DFT results

We ran DFT-PBEsol on Cs2MgCdAs2 [P-4m2] and found that its calculated direct band gap is 0.670 eV.
We ran EV93 on MgCaO2 [R-3m] (-2.4% biaxial strain in the (0001) plane) and found that its calculated direct band gap is 5.212 eV.
In experiments on BiNbO4 (P-1), the band gap is 3.36 eV (powder, diffuse reflectance). We ran DFT (LDA) on bismuth orthoniobate [I41/a] and found that its calculated direct band gap is 3.026 eV.
When SnPbSc2O6 [R3] (+3% equibiaxial strain in (0001), other strain components zero) is calculated with hybrid DFT (HSE06), the calculated direct band gap is 3.485 eV, the E_strained − E_unstrained is 27.51 meV per atom and the mean in-plane normal stress in the tension-positive convention is 10.61 GPa.
When MgHg3SSe2Te [Cm] (+1.2% biaxial strain in the (100) plane) is calculated with hybrid DFT (HSE06), the calculated direct band gap is 0.722 eV, the E_strained − E_unstrained is 2.223 meV per atom and the mean in-plane normal stress in the tension-positive convention is 1.029 GPa.
We ran DFT (r2SCAN) on Al5InN4Sb2 [R3] (in the unit cell of InAl5N4As2) and found that its calculated direct band gap is 1.207 eV.
We ran hybrid DFT (HSE06) on BeK2O2 [I4/mmm] and found that its calculated direct band gap is 4.233 eV.
We ran DD-RSH-CAM on Rb2PdAsP [P21/m] (+2.4% biaxial strain in the (001) plane) and found that its calculated direct band gap is 2.346 eV.
We ran DFT (r2SCAN) on CsPSSe2 [Immm] (+1.6% strain applied along the [100] axis) and found that its calculated direct band gap is 1.691 eV.
We ran mBJ on indium orthoniobate [P2/c] and found that its calculated direct band gap is 4.323 eV.
When Al3In2As3P2 [Imm2] (external pressure of 4 GPa) is calculated with hybrid DFT (HSE06), the calculated direct band gap is 1.908 eV.
We ran hybrid DFT (HSE06) on Be2Li3NaS4 [Cm] (external pressure of 4 GPa) and found that its calculated direct band gap is 5.156 eV.